First-principles data

r²SCAN+U run on La7Ni8HfO16(O2)8 [P1] (remark: the magnetic order is undecided) finished: magnetization M = 0.19 Bohr magnetons per atom
r²SCANh run on Ca12Cr11TaO48 [C222, #21] finished: mean atomic volume = 13.7 Å3/atom
r2SCAN meta-GGA run on Al23Ge6RuO48 [Pm, #6] (remark: the magnetic order is undecided) finished: magnetization M = 0.06 Bohr magnetons per atom
r²SCAN+rVV10 run on GaPHF [P-3m1, #164] finished: bulk modulus B = 25 GPa
r2SCAN meta-GGA run on Ba2Mo2O4(OH)F7 [P1, #1] finished: shear modulus G = 14 GPa, Young modulus = 37 GPa
r2SCAN meta-GGA run on AlB2-type ThAl2(10-12) surface finished: work function = 3.55 eV
r2SCAN meta-GGA run on Sr7Ru2O12 [P21212, #18] finished: calculated density = 5.30 g/cc, signed distance to the hull of all other phases (positive above) = 73 meV per atom, cohesion energy = 5.26 eV atom⁻¹
r²SCAN+rVV10, against HSE06's band edges run on HfSn2S6 [P-31m, #162], substitutional Ga on the Sn site (remark: relaxed again to a c axis 13% shorter than its try's) finished: acceptor energy level E_A measured from the top of the valence band = 0.53 eV, deepest defect level measured from the nearest band edge = 0.53 eV, acceptor PL peak energy = 0.28 eV, defect capture barrier E_b (classical) = 0.03 eV
r2SCAN meta-GGA run on Rb2CaO2 [Pbcn, #60] finished: calculated E_gap = 2.70 eV
r2SCAN meta-GGA run on NdCoGa [Pnma, #62] finished: mean atomic volume = 19.4 Å3/atom
an estimate of Ce³⁺'s light (r²SCAN+U ΔSCF and a learned potential's force constants) run on GdSiBO5 [P21/c, #14] finished: Ce(III) luminescence Stokes shift (est.) = 0.17 eV, estimated PL linewidth of each Ce(III) doublet component at T = 300 K = 174 meV
r2SCAN meta-GGA run on Pt6Si2As [I4/mmm, #139] finished: mean atomic volume = 16.1 Å3/atom
r2SCAN meta-GGA run on K2PdSi5S12 [C2/m] finished: mean atomic volume = 28.0 Å3/atom
r2SCAN meta-GGA run on BaMo6O12(3-1-24) surface [R-3, #148] finished: surface formation energy = 1.04 J m⁻²
r2SCAN meta-GGA run on K2PbO2 (potassium plumbite) [P-1, #2] finished: magnetization M = 0.00 Bohr magnetons per atom
r2SCAN meta-GGA run on Y2HfRu(010) surface [Pnma, #62] (remark: on (010), C next to Y, H to Hf and Y) finished: final-state energy for CH4 dissociation onto adjacent sites (r2SCAN) = -1.45 eV